DFT results

revTPSS run on HgSnBi₂ (space group Fm3̄m), P = 1.5 GPa (remark: doubtful) finished: average DOS within approximately ±0.2 eV of the Fermi level = 0.645 states/eV per atom, average band velocity magnitude at E_F = 8.403 10⁵ m/s
r²SCAN0 run on copper germanium selenide (Cu₂GeSe₃) (space group Cc), strained +3.6% in shear between [100] and [010] finished: calculated VBM–CBM gap = 1.20 eV; vs experimental value: unstrained Cu2GeSe3 (Cc): band gap = 0.81 eV (300 K, optical absorption edge)